Calculated properties

IrPt3Si4 (Pm) by PET-OMat-S (machine-learned potential) (remark: without LO-TO splitting) => highest phonon wavenumber at q = 0 (without LO–TO splitting) 422 cm-1
As3GaIn2 (#119), on the lattice of In2GaP3 by GGA-PBEsol => calculated E_g 0.34 eV
MgSeSnTe (#187) by r2SCAN+D3(BJ) => near-Fermi-level density of states (DOS, window half-width ≈ 0.2 eV) 0.510 states/eV per atom
InTe, free-standing 2D crystal by r²SCAN => CBM depth below vacuum 3.75 eV
ordered Ge0.25Si0.75 (#115) by GGA-PBE => cell volume per atom 21.2 Å^3/atom
2H-CuO2Sc by GW (G0W0 from PBE) => calculated direct band gap 3.493 eV [measured: CuO2Sc (3-layer polytype, R-3m): optical gap 3.88 eV (powder, UV-vis absorption spectra)]
B2 CoSi by GGA-PBE => near-Fermi-level density of states (DOS, window half-width ≈ 0.2 eV) 0.849 states/eV per atom, spin polarization near the Fermi level -57.25 %, largest local magnetic moment (spin contribution) 0.549 Bohr magnetons
As2In7P5 (#5), C2 order with 48% unlike pairs by r²SCAN => lattice parameter along the a axis 13.33 Å, lattice constant b 5.962 Å, cell length c 9.426 Å, calculated density 4.962 g/cm3, average nearest-neighbour interatomic distance 2.569 Å, β angle of the conventional unit cell 98.12 degrees
InGaAl2N4 (P-6m2), at 6 GPa by LDA => harmonic average of the effective mass of holes over crystal directions 0.577 m₀
CaH4O4Zn, free-standing 2D crystal, +1% biaxial strain in its plane by HSE06@PBE => CBM depth below vacuum 1.29 eV
In6Se5S, sheet by PBE0@PBE => calculated E_g 3.13 eV
zinc-blende InN, -2.4% biaxial strain in the (001) plane, other dimensions held by GGA-PBE => minimum optical phonon frequency ω_min at the Γ point (imaginary modes negative) 466.1 cm-1
N5TiW4 (#87), at 3 GPa by GGA-PBEsol => near-Fermi-level density of states (DOS, window half-width ≈ 0.2 eV) 0.477 states/eV per atom
Ga3N7Sc3Y (#160), on the lattice of YSc3In3N7 by BLYP => calculated E_g 0.72 eV
Pd4Au3Ag (C2/m), +3% biaxial strain in the (100) plane by EAM (force field) => cell volume per atom 16.1 Å^3/atom
Ba2NbO6Sc (#123) by GGA-PBEsol => cell volume per atom 13.8 Å^3/atom